Simulation summary

Measurements on ZnCO3 (R-3c) find a bulk modulus of 124 GPa (compression equation of state). With DFT-r2SCAN, we obtain for zinc carbonate in P3<sub>1</sub>21 a bulk modulus B<sub>0</sub> of 31 GPa.

Calculations on half-Heusler MnIrSb with DFT-r2SCAN yield a mass per unit volume of 10.72 g/cm3, an E<sub>compound</sub> − E<sub>competing</sub> phases of 32 meV per atom, an E<sub>coh</sub> of 4.69 eV/atom and an electronic DOS g(E<sub>F</sub>) of 0.52 per eV per atom.

With DFT-r2SCAN, we obtain for Sr2Zr5N8 in C2/m a formation energy from the elements of -1.67 eV/atom.

Calculations on the (121) surface of Ga1 Nb1 O6 Sr2 in I4/m with DFT-r2SCAN yield an E<sub>surf</sub> of 1.35 J/m2.

Calculations on the (012) surface of C<sub>2</sub>H<sub>6</sub>ON<sub>2</sub> in P2<sub>1</sub>/c with r²SCAN+rVV10 yield an E<sub>surf</sub> of 0.16 J/m2.

Calculations on Hf1 Mg1 N4 Zr2 in P4<sub>2</sub>/mmc with DFT-r2SCAN yield a V/N of 11.6 Å^3/atom.

Calculations on HfGa2Al in I4/mmm with DFT-r2SCAN yield a formation energy from the elements of -0.37 eV/atom.

Calculations on the (150) surface of Ge2 Se1 Te2 in Cmc2<sub>1</sub> with DFT-r2SCAN yield a H<sub>2</sub>O adsorption energy ΔE<sub>ads</sub> in the molecular state from r2SCAN of -0.35 eV.